Computed values

Task: estimate the HSE06@PBE result for substitutional N on the O site (3-fold site) in monoclinic hafnium oxide (12.5% N).
Answer: calculated widest gap near the Fermi level 2.443 eV, calculated gap between filled and empty levels 1.786 eV, net spin moment of the cell 1 μB and largest spin moment on one atom 0.258 μB
As measured, undoped HfO2 (monoclinic, P21/c) has a band gap of 6.0 eV (approximate).

Task: estimate the DFT (PBE) result for thallium lead iodide in Cmcm, no. 63.
Answer: calculated widest gap near the Fermi level 2.129 eV and calculated gap between filled and empty levels 2.129 eV
Measurements on it find a band gap of 2.25 eV (single crystal).

Task: estimate the HSEsol result for an atomically thin sheet of Hf2ZrS6.
Answer: calculated widest gap near the Fermi level 1.885 eV and calculated gap between filled and empty levels 1.885 eV

Q: What does SCAN give for substitutional Ag on the Cu site in CZTSe in I-42m, no. 121 (1 in 8)?
A: The calculated widest gap near the Fermi level is 0.517 eV and the calculated gap between filled and empty levels is 0.000 eV.
Experimentally, undoped Cu2ZnSnSe4 (kesterite, I-4) has a band gap of 1.05 eV (direct, at zone centre, diffuse reflectance and transmission).

Q: What does HSE06 hybrid DFT give for a neutral missing As atom in ordered AlP0.6As0.4 in I-4m2, no. 119 (50-atom cell) (remark: doubtful)?
A: The calculated widest gap near the Fermi level is 0.803 eV.

Q: What does HSE06@PBE give for beta-zirconium nitride chloride?
A: The calculated widest gap near the Fermi level is 3.008 eV and the calculated gap between filled and empty levels is 3.008 eV.
In experiments on it, the band gap is 3.0 eV.

Task: estimate the WC result for anatase-type zirconia in I41/amd, no. 141.
Answer: calculated widest gap near the Fermi level 3.872 eV and calculated gap between filled and empty levels 3.872 eV
Experimentally, ZrO2 (P21/c) has a band gap of 5.5 eV.

Q: What does DFT (PBEsol) give for lead metasilicate in Pm-3m, no. 221?
A: The calculated widest gap near the Fermi level is 1.558 eV and the calculated gap between filled and empty levels is 1.558 eV.

Q: What does PBE+D3 give for substitutional F on the O site (4-fold site) in ordered Sn0.5Si0.5O2 in Cmmm, no. 65 (1 in 16)?
A: The calculated widest gap near the Fermi level is 1.052 eV and the calculated gap between filled and empty levels is 0.000 eV.

Q: What does HSE06@PBE give for Ba2Zr2N3F3 in P-4m2, no. 115?
A: The calculated widest gap near the Fermi level is 3.158 eV and the calculated gap between filled and empty levels is 3.158 eV.

Q: What does HSE06@PBE give for stishovite (silica)?
A: The calculated widest gap near the Fermi level is 7.160 eV and the calculated gap between filled and empty levels is 7.160 eV.
Measurements on it find an optical gap of 8.75 eV (single crystal, 290 K, optical absorption threshold).

Q: What does DFT (PBE) give for ringwoodite (magnesium orthosilicate)?
A: The calculated widest gap near the Fermi level is 4.771 eV and the calculated gap between filled and empty levels is 4.771 eV.
In the lab, Mg2SiO4 (forsterite, Pnma) shows a band gap of 8.7 eV (300 K, normal-incidence specular reflectance).

Q: What does HSE06@PBE give for ordered ZnS0.5Se0.5 in P3m1, no. 156?
A: The calculated widest gap near the Fermi level is 2.269 eV and the calculated gap between filled and empty levels is 2.269 eV.

Q: What does PBE0 give for substitutional N on the O site (next to 1 Hf and 2 Ti) in ordered Hf0.5Ti0.5O2 in Cm, no. 8 (12.5% N) (remark: doubtful)?
A: The calculated widest gap near the Fermi level is 2.995 eV.
Experiment gives Hf0.5Ti0.5O2 (orthorhombic, Pbcn) an optical gap of 3.42 eV (nanostructure, nanocrystalline sputtered film, allowed indirect transition, optical transmission).

Q: What does HSE06@PBE give for substitutional Cl on the Br site in ordered Cs0.25K0.75Br in Im-3m, no. 229 (1 in 16)?
A: The calculated widest gap near the Fermi level is 4.943 eV and the calculated gap between filled and empty levels is 4.943 eV.

Task: estimate the HSEsol result for MgSn3O4 in I4mm.
Answer: calculated widest gap near the Fermi level 1.928 eV and calculated gap between filled and empty levels 1.928 eV

Q: What does r2SCAN+rVV10 give for Li4GeS3O in Cmc21, no. 36?
A: The calculated widest gap near the Fermi level is 2.204 eV and the calculated gap between filled and empty levels is 2.204 eV.

Q: What does DFT-LDA give for substitutional Ge on the In site (site 2 of 2) in ordered In2S2.5Se0.5 in C2, no. 5 (1 in 16)?
A: The calculated widest gap near the Fermi level is 0.334 eV and the calculated gap between filled and empty levels is 0.000 eV.

Q: What does r2SCAN meta-GGA give for a neutral missing Sn atom in a sheet of tin disulfide (36-atom cell)?
A: The calculated widest gap near the Fermi level is 1.239 eV and the calculated gap between filled and empty levels is 1.239 eV.

Task: estimate the PBE0 result for Mg5CdO6 in C2/m, no. 12.
Answer: calculated widest gap near the Fermi level 5.324 eV and calculated gap between filled and empty levels 5.324 eV

Task: estimate the revPBE result for substitutional C on the N site (next to 1 Ge and 2 Si) in ordered Ge0.5Si2.5N4 in I-4, no. 82 (1 in 16).
Answer: calculated widest gap near the Fermi level 2.152 eV and calculated gap between filled and empty levels 0.967 eV

Q: What does r2SCAN meta-GGA give for SiGe in Amm2 (under -1.2% of biaxial strain in the (100) plane ({110} on the underlying cubic axes))?
A: The calculated widest gap near the Fermi level is 0.592 eV and the calculated gap between filled and empty levels is 0.592 eV.
When Si0.5Ge0.5 (alloy, amorphous) is measured, the optical gap is 1.43 eV (film, hydrogenated a-Si,Ge:H, about 50 at.% Ge, magnetron sputtered, Tauc plot).

Q: What does DFT (PBE) give for a neutral missing Si atom (site 1 of 2) in ordered Ge0.25Si0.75O2 in Cmmm, no. 65 (24-atom cell) (remark: doubtful: the moment doesn't fit the electron count, so bands are partly filled on this k-mesh)?
A: The calculated widest gap near the Fermi level is 3.474 eV and the calculated gap between filled and empty levels is 0.000 eV.

Q: What does DFT (PBE) give for a neutral missing N atom (site 5 of 6) in GaAl2N3 in P3m1, no. 156 (48-atom cell)?
A: The calculated widest gap near the Fermi level is 2.350 eV and the calculated gap between filled and empty levels is 0.000 eV.
Measurements on GaAl2N3 (alloy, P63mc) find a band gap of 4.87 eV (film, optical transmittance and reflectance).

Q: What does r2SCANh give for substitutional N on the O site (next to 2 Zr) in PZT 50/50 in Pmm2, no. 25 (8.33% N)?
A: The calculated widest gap near the Fermi level is 1.476 eV, the calculated gap between filled and empty levels is 0.831 eV, the net spin moment of the cell is 1 μB and the largest spin moment on one atom is 0.524 μB.

Q: What does DFT (PBE) give for rutile (titanium dioxide)?
A: The calculated widest gap near the Fermi level is 1.846 eV and the calculated gap between filled and empty levels is 1.846 eV.
When it is measured, the band gap is 3.02 eV (rutile, direct).

Q: What does HSE06@PBE give for a neutral O vacancy (next to 1 Ga and 3 Zn) in InGaZnO4 in R3m (28-atom cell)?
A: The calculated widest gap near the Fermi level is 1.403 eV and the calculated gap between filled and empty levels is 1.403 eV.
In the lab, undoped InGaZnO4 (R-3m) shows a band gap of 3.27 eV (powder, optical gap).

Task: estimate the HSE06@PBE result for a neutral missing Te atom in 2H-molybdenum ditelluride in P63/mmc, no. 194 (24-atom cell).
Answer: calculated widest gap near the Fermi level 0.625 eV and calculated gap between filled and empty levels 0.625 eV
As measured, undoped MoTe2 (P63/mmc) has a band gap of 1.0 eV (indirect, bulk).

Q: What does PBE0 give for a neutral O interstitial in TiVP4O14 in P1, no. 1 (40-atom cell) (remark: doubtful)?
A: The calculated widest gap near the Fermi level is 3.659 eV.

Q: What does DFT (PBE) give for a neutral missing O atom (site 2 of 6) in ordered Ga0.5Al1.5O3 in Cm, no. 8 (30-atom cell)?
A: The calculated widest gap near the Fermi level is 2.334 eV and the calculated gap between filled and empty levels is 2.334 eV.
Measurements on Ga0.5Al1.5O3 (alloy, R-3c) find a band gap of 7.88 eV (film, XPS energy-loss onset).

Task: estimate the HSE06 hybrid DFT result for a neutral missing N atom (next to 3 In, 1 Sc and 2 Y) in YSc2In2N5 in C2/m, no. 12 (30-atom cell).
Answer: calculated widest gap near the Fermi level 1.067 eV, calculated gap between filled and empty levels 0.081 eV and largest spin moment on one atom 0.060 μB

Q: What does PBE+D3 give for substitutional P on the S site (4-fold site) in PbSbS2Br in C2/m, no. 12 (1 in 12)?
A: The calculated widest gap near the Fermi level is 0.829 eV and the calculated gap between filled and empty levels is 0.000 eV.